First-principles data

PBEsol gives Mn3Pt2W3 (No. 187) (-1.5% biaxial strain in the (11-20) plane) an average DOS within approximately ±0.2 eV of the Fermi level of 0.916 states/eV per atom, a strain energy of 9.245 meV per atom and a direction-averaged in-plane stress σip (positive for tension) of -7.245 GPa.

PBE gives ordered CoGe0.4Si0.6 (No. 123) a net magnetic moment μ of 0.27 Bohr magnetons per atom.

PBEsol gives Pt2Bi3 (P63/mmc) an average DOS within approximately ±0.2 eV of the Fermi level of 0.480 states/eV per atom.

vdW-DF-cx gives h-boron nitride (-1.2% biaxial strain in the (0001) plane) a CBM effective mass of 0.45 m₀.

vdW-DF-cx gives HfCrCN (R3m) (remark: doubtful: it includes the strain energy of another functional's geometry) a formation energy of -0.96 eV/atom.

PBE predicts that AlO4V2 (No. 141) (-0.5% biaxial strain in the (001) plane) has a lattice strain Δd/d0 of the (001) planes of 0.462 %.

PBE predicts that AsBCa3O3 (No. 194) has a calculated bandgap energy of 2.22 eV.

PBE predicts that CdCu2Mg3Te6 (No. 6) (remark: doubtful) has an average DOS within approximately ±0.4 eV of the Fermi level of 0.481 states/eV per atom.

r2SCAN gives ordered Mg0.5Zn0.5O (No. 8) (+4.5% uniaxial strain along [001], other dimensions held) a CBM effective mass of 0.28 m₀.

PBE predicts that TaWMoP3 (Amm2) has an atomic volume of 15.1 Å3/atom.

PET-MAD-S 1.6 (machine-learned potential) predicts that IrPtSi2 (P21/m) (+1.5% biaxial strain in the (100) plane) has an atomic volume of 15.1 Å3/atom.

GW (G0W0 from PBE) gives layered hexagonal scandium nitride a calculated direct gap Eg,dir of 2.138 eV. Experiment gives ScN (rock-salt, Fm-3m) a smallest direct gap of 2.1 eV.

r2SCAN+rVV10 gives GeNiP2Se6 (No. 5) a maximum local spin moment of 1.316 μB.

WC predicts that rock-salt barium oxide (No. 225) has an atomic volume of 21.0 Å3/atom.

MACE-MPA-0 (machine-learned potential) gives Al3Ni3YZr2 (No. 44) (-2.4% biaxial strain in the (001) plane) an atomic volume of 16.3 Å3/atom.

PET-OMat-S (machine-learned potential) gives Cu8O2SeS (F-43m) (-3% biaxial strain in the (001) plane) an atomic volume of 16.8 Å3/atom.

PET-OMat-S (machine-learned potential) gives wurtzite Si0.5Ge0.5 (No. 186) (+0.8% biaxial strain in the (10-10) plane) an atomic volume of 22.2 Å3/atom.

PBE gives CaO6SrTi2 (No. 123) a formation energy of -3.13 eV/atom.

r2SCAN predicts that a freestanding sheet of MoS3SeW (+1.6% uniaxial strain in its plane, at right angles to a shortest lattice vector, other dimensions held) has an average nearest-neighbor distance of 2.430 angstrom, an out-of-plane distance between the outermost atoms of 3.246 angstrom, a minimum first-shell distance around Mo of 2.408 angstrom and a maximum distance from Mo to its first-shell neighbors of 2.550 angstrom.

mBJ gives CdMg2O5Zn2 (No. 160) (+1.5% uniaxial strain along [0001]) a CBM effective mass of 0.53 m₀.

PET-OMat-S (machine-learned potential) gives a sheet of MoTe2 (remark: without LO-TO splitting) a highest phonon wavenumber at q = 0 (without LO–TO splitting) of 292 cm-1.

HSE06 gives CdLi2SiTe4 (No. 82) (+4.5% shear strain between [100] and [001]) a calculated bandgap energy of 2.29 eV.

optB88-vdW gives Si4TaTi2Zr (No. 65) an average DOS within approximately ±0.2 eV of the Fermi level of 0.572 states/eV per atom.

PBE predicts that Al4NbSb4Sc2V (No. 21) (+1.6% biaxial strain in the (010) plane, other dimensions held) has an average DOS within approximately ±0.4 eV of the Fermi level of 0.555 states/eV per atom.

PBE predicts that Al2Fe4NbTa (No. 166) has a calculated direct gap Eg,dir of 0.326 eV.

SevenNet-l3i5 (machine-learned potential) predicts that SmO (Fm-3m) (at 3 GPa) has an atomic volume of 15.0 Å3/atom. Measurements on SmO (Fm-3m) at ambient pressure find a volume of 15.52 Å³/atom (diffraction).

SevenNet-0 (machine-learned potential) gives HfSn3O8 (P-4m2) an atomic volume of 11.8 Å3/atom.

r2SCAN predicts that FeMnO8Ti4 (No. 216) (remark: doubtful) has an average DOS within approximately ±0.4 eV of the Fermi level of 0.494 states/eV per atom, an electron spin polarization in an energy window around EF of -84.95 % and a maximum local spin moment of 4.332 μB.

PBE+U gives AgNiTaO4 (P4322) a net magnetic moment μ of 0.00 Bohr magnetons per atom.

r2SCAN predicts that AlCsF6Ni (No. 74) has a maximum local spin moment of 1.770 μB.

PBEsol predicts that manganese(II,III) oxide (No. 43) has a maximum local spin moment of 4.128 μB. Measurements on Mn3O4 (I41/amd) find an ordered moment of 4.65 μB (for Mn, the largest, on the Mn²⁺ site, at 4.2 K, by neutron diffraction).

PET-OMAD-S (machine-learned potential) gives ilmenite-type sodium niobate (No. 148) an atomic volume of 12.9 Å3/atom. Experiment gives it a volume of 12.83 Å³/atom (diffraction).